Simulation summary

CdSnCuO3 (P4mm) was studied in PBE+D3(BJ), where its E_f equals -0.88 eV/atom.
Within PBE, NiAs-type PtSb (P63/mmc) (+2% biaxial strain in the (11-20) plane) is found to have a volume of 21.7 Å³ per atom. In experiments on unstrained PtSb (P63/mmc), the volume is 20.20 Å³/atom (diffraction).
Within PBE, the La-Ir compound LaIr2 (Fd-3m) (on the lattice of SrIr2) (remark: doubtful) is found to have a mean density of states in a window of roughly ±0.2 eV centred on EF of 0.508 states/eV per atom.
Cs2LiVS4 (cesium lithium vanadium sulfide) (Fddd) (+2.4% uniaxial strain along [010]) was studied in GLLB-SC, where its CBM effective mass equals 1.83 m_e.
Within PET-OMat-S (machine-learned potential), wurtzite MnSe (remark: not the ground state) is found to have a volume of 26.1 Å³ per atom. Experiment gives it a volume of 24.70 Å³/atom (diffraction).
Within r²SCAN, the Mn-Zn compound MnZn (Pm-3m) is found to have a mean density of states in a window of roughly ±0.2 eV centred on EF of 0.483 states/eV per atom, an average band velocity magnitude at EF of 6.245 10⁵ m/s, a spin polarization near the Fermi level of -42.32 % and a highest spin magnetic moment among all atomic sites of 3.867 μ_B. In the lab, Mn0.50Zn0.50 (alloy, β1, CsCl type, Pm-3m) shows an ordered moment of 3.4 μB (for Mn, canted, total Mn moment, neutron diffraction).
Within PBE, Ti3NbN4 (titanium niobium nitride) (P4/mmm) (+2.4% uniaxial strain along [110]) (remark: doubtful) is found to have a strain energy of 8.911 meV/atom.
Hf3Zr2N5 (hafnium zirconium nitride) (R-3m) (at 12 GPa) was studied in PET-OMAD-S (machine-learned potential), where its volume equals 11.0 Å³ per atom.